Calculated properties

1T-SnSe2 [P-3m1]
functional: DFT (LDA)
calculated E$_{gap}$: 0.16 eV
expt.: band gap 1.31 eV (indirect absorption edge at 5-300 K)

ordered Mg$_{0.5}$Hg$_{0.5}$O [R-3m], +1.2% uniaxial strain along [0001]
functional: DFT-HSE06
calculated E$_{gap}$: 3.10 eV

YBaCuFeO$_{5}$ [P4mm], +2% uniaxial strain along [001]
functional: DFT-HSE06
remark: not the ground state; doubtful
calculated E$_{gap}$: 0.98 eV

Hg$_{2}$CuSbS$_{4}$ [I-42m]
functional: DFT-PBEsol
calculated E$_{gap}$: 0.39 eV

Sr$_{2}$GeO$_{4}$ (strontium orthogermanate) [I4/mmm]
functional: DFT (LDA)
calculated E$_{gap}$: 2.65 eV

AgZn$_{2}$AlS$_{4}$ [I-42m]
functional: PBE0
calculated E$_{gap}$: 3.76 eV

MgRh$_{2}$NiC [P4/mmm], -2.4% biaxial strain in the (110) plane, other dimensions held
functional: DFT-HSE06
calculated E$_{gap}$: 0.00 eV

Cs$_{2}$Rb$_{2}$AuI$_{2}$Br [Cmmm]
functional: evGW@r2SCAN
calculated E$_{gap}$: 6.08 eV

hexagonal zinc(II) sulfide, +1.5% shear strain between [0001] and [11-20]
functional: DFT-r2SCAN
calculated E$_{gap}$: 2.78 eV
expt.: unstrained ZnS (2H, P63mc): band gap 3.91 eV (2 K, gap at Gamma)

BaSiN$_{2}$ [I-42d]
functional: QSGW
calculated E$_{gap}$: 4.00 eV
expt.: BaSiN2 (Cmce): band gap 4.1 eV (powder, diffuse reflectance)

Mo$_{2}$Al [P6$_{3}$/mmc]
functional: DFT-HSE06
calculated E$_{gap}$: 0.00 eV

ordered Cd$_{0.5}$Hg$_{0.5}$S [C2], -1.2% biaxial strain in the (010) plane
functional: DFT (LDA)
calculated E$_{gap}$: 0.67 eV